SmRhIn2 (Cmcm): calculated and measured properties

Volume. Calculations give 22.12 Å³/atom with r2SCAN and 22.63 Å³/atom with PBE. Measurements give 21.79 Å³/atom (diffraction).